Q: What does DFT (PBE) give for C15 HfCo2 [Fd-3m] ([001] axis strained uniaxially by +1%)?
A: The density of states within about 0.2 eV of the Fermi level is 1.278 states/eV per atom, the spin polarisation near the Fermi level is -44.30 %, the largest spin moment on one atom is 0.767 μB, the energy relative to the unstrained cell is 0.721 meV/atom and the uniaxial stress, positive in tension is 1.857 GPa.

Task: estimate the PET-OMat-S (machine-learned potential) result for BaSrTi2O6 [Amm2] (under biaxial strain of +3% in the (001) plane).
Answer: energy relative to the unstrained cell 21.03 meV/atom and mean in-plane stress, positive in tension 8.135 GPa

Task: estimate the MACE-MPA-0 (machine-learned potential) result for ordered Mg0.8Hg0.2O [R-3m].
Answer: volume 10.6 Å³/atom

Q: What does SevenNet-l3i5 (machine-learned potential) give for Sc4InN5 [C2/m] (+2% biaxial strain in the (001) plane)?
A: The energy relative to the unstrained cell is 10.58 meV/atom and the mean in-plane stress, positive in tension is 6.870 GPa.

Q: What does SevenNet-0 (machine-learned potential) give for ordered Hf0.25Ti0.75N [Cmmm]?
A: The energy of formation is -1.79 eV/atom.

Q: What does DFT (PBE) give for PtCdAl2 [P-3m1]?
A: The density of states within about 0.2 eV of the Fermi level is 0.517 states/eV per atom and the mean Fermi velocity is 7.285 10⁵ m/s.

Q: What does HSE06@PBE give for CdZn2Se3 [Cm] (ordered, space group Cm)?
A: The calculated band gap is 1.66 eV.

Task: estimate the DFT (PBEsol) result for TiSi2O6 [C222] ([100] axis strained uniaxially by +1%).
Answer: longest distance from Si to its first shell of neighbours 1.627 Å and mean transverse strain -0.344 %

Q: What does DFT (PBEsol) give for ordered In0.5Al1.5O3 [R3] (under biaxial strain of -2% in the (0001) plane)?
A: The energy relative to the unstrained cell is 12.66 meV/atom and the mean in-plane stress, positive in tension is -10.63 GPa.

Q: What does DFT (PBE) give for L10 MnNi [P4/mmm] (at 12 GPa)?
A: The net moment is 0.00 μB/atom.

Task: estimate the rigid-ion Morse (force field) result for ZrO2 [Pca21] (+2% biaxial strain in the (100) plane).
Answer: volume 11.7 Å³/atom
When unstrained ZrO2 (Pca21) is measured, the volume is 11.28 Å³/atom (diffraction).

Q: What does DFT (PBEsol) give for TiVO4 [Pc]?
A: The energy of formation is -2.78 eV/atom.